Simulation summary

| Compound | Space group | Case | Method | Remark | Volume per atom [Å^3/atom] | lab value |
|---|---|---|---|---|---|---|
| Sn4PbSe5 | C2/m, monoclinic | - | r²SCAN | - | 28 | - |
| bismuthinite (Bi2S3) | Pnma | - | PET-MAD-S 1.6+D3(BJ) (machine-learned potential) | - | 25 | volume 24.91 Å³/atom (diffraction) |
| Ga2Au2Sr | P4/nmm, tetragonal | at 4 GPa | r²SCAN | - | 20 | - |
| CrGeF4 | C2/c, monoclinic | - | GGA-PBEsol | not the ground state | 14 | - |
| lutetium arsenate | P2_1/c, monoclinic | - | MACE-MPA-0 (machine-learned potential) | - | 11 | LuAsO4 (I41/amd): volume 12.53 Å³/atom (diffraction) |
| Ti2WVC4 | R-3m, rhombohedral | - | r²SCAN | - | 10 | - |
| Cu2AgO4 | Imma, orthorhombic | -1.5% biaxial strain in the (010) plane | r²SCAN | - | 12 | - |
| ferroelectric orthorhombic hafnia | - | - | SevenNet-l3i5+D3(BJ) (machine-learned potential) | - | 11 | HfO2 (P21/c): volume 11.53 Å³/atom (diffraction) |
| O2BrF | Cc, monoclinic | - | rev-vdW-DF2 | - | 16 | - |
| krypton difluoride | P4_2/mnm, tetragonal | at 4 GPa | r²SCAN+D3(BJ) | - | 17 | - |
| Mg2SiSe4 | P-3m1, trigonal | - | AM05 | - | 23 | - |
| NiAs-type SnIr | - | -1.5% biaxial strain in the (11-20) plane | PET-OMAD-S (machine-learned potential) | - | 19 | unstrained SnIr (P63/mmc): volume 19.05 Å³/atom (diffraction) |